{"formula": "LiFeAs (1 0 0) surface", "sg": "P4/nmm", "case": "film thickness 5.7 Å", "xc": "revPBE", "net magnetization [μ_B/atom]": 0.6}
{"formula": "NiO", "sg": "Fm-3m", "xc": "r²SCAN", "remark": "not the ground state", "net magnetization [μ_B/atom]": 1.0}
{"formula": "MoCo3 (1 1 1) surface", "sg": "Pm-3m", "case": "film thickness 6.1 Å", "xc": "r²SCAN", "remark": "doubtful", "net magnetization [μ_B/atom]": 0.5}
{"formula": "Fe3Co", "case": "thin film exposing the (010) face, slab thickness ca. 8 Å, Miller indices {110} in the underlying cubic lattice, Pd substitution at the outermost Co positions", "xc": "DFT-LDA", "net magnetization [μ_B/atom]": 2.2}
{"formula": "B20 MnSi", "sg": "P213", "case": "(001) surface, 6.7 Å film", "xc": "GGA-PBEsol", "net magnetization [μ_B/atom]": 0.9}
{"formula": "VAsBr", "sg": "P3m1", "case": "2D form, layer number N = 1", "xc": "PBE+D3(BJ)", "net magnetization [μ_B/atom]": 0.3}
{"formula": "EuGaAl2As", "sg": "P3m1", "case": "(11-20) surface, 4.2 Å film", "xc": "GGA-PBEsol", "net magnetization [μ_B/atom]": 1.4}
{"formula": "TiNi2AuZn2", "sg": "P4mm", "case": "(110) surface, 8.4 Å film", "xc": "r2SCAN+rVV10", "net magnetization [μ_B/atom]": 0.1}
{"formula": "MnTiI6", "sg": "R3", "case": "2D form, number of layers: 2", "xc": "GGA-PBE", "net magnetization [μ_B/atom]": 0.6}
{"formula": "NiFe", "case": "thin film exposing the (110) face, slab thickness ca. 9 Å, Miller indices {100} in the underlying cubic lattice, Cu substitution at the outermost Fe positions", "xc": "DFT-LDA", "net magnetization [μ_B/atom]": 1.1}
{"formula": "CoPAs2Cl2", "sg": "C2", "xc": "DFT-LDA", "net magnetization [μ_B/atom]": 0.2}
{"formula": "fcc Ni", "xc": "GGA-PBE", "net magnetization [μ_B/atom]": 0.6, "experimental value": "saturation moment per atom = 0.6 μB (bulk value)"}
{"formula": "H4MnO2Cl2", "sg": "C2/m", "xc": "revTPSS", "remark": "not the ground state", "net magnetization [μ_B/atom]": 0.6}
{"formula": "CoNi3B2 (1 1 0) surface", "sg": "Fmm2", "case": "film thickness 3.6 Å", "xc": "GGA-PBEsol", "net magnetization [μ_B/atom]": 0.2}
{"formula": "CoFe (0 1 0) surface", "sg": "Cmmm", "case": "film thickness 4.0 Å", "xc": "GGA-PBE", "net magnetization [μ_B/atom]": 2.4}
{"formula": "PtNi3", "sg": "C2/m", "xc": "r²SCAN", "net magnetization [μ_B/atom]": 0.7, "experimental value": "Ni0.75Pt0.25 (alloy): saturation moment per atom = 0.44 μB"}
{"formula": "bcc Fe", "xc": "LDA (VWN)", "net magnetization [μ_B/atom]": 2.1, "experimental value": "saturation moment per atom = 2.22 μB (magnetization)"}
{"formula": "fcc Co", "xc": "PW91", "net magnetization [μ_B/atom]": 1.6, "experimental value": "saturation moment per atom = 1.7 μB (fcc, bulk phase value)"}
{"formula": "MnFe2 (0 0 1) surface", "sg": "Fmmm", "case": "film thickness 11.9 Å", "xc": "GGA-PBEsol", "net magnetization [μ_B/atom]": 1.7}
{"formula": "CoCuAl2", "sg": "P4/mmm", "xc": "rev-vdW-DF2", "net magnetization [μ_B/atom]": 0.0}
{"formula": "Hf3VO8", "sg": "C2/m", "xc": "GGA-PBEsol", "net magnetization [μ_B/atom]": 0.1}
{"formula": "Mn2ZnAl (1 1 0) surface", "sg": "P4/mmm", "case": "film thickness 3.9 Å", "xc": "GGA-PBE", "net magnetization [μ_B/atom]": 1.8}
{"formula": "MnVO4 (1 0 0) surface", "sg": "Cmmm", "case": "film thickness 9.5 Å", "xc": "GGA-PBE", "net magnetization [μ_B/atom]": 0.7}
{"formula": "VO2", "case": "thin film exposing the (100) face, thickness ≈ 11 Å, Se substituted for the outermost O", "xc": "vdW-DF-cx", "net magnetization [μ_B/atom]": 0.3}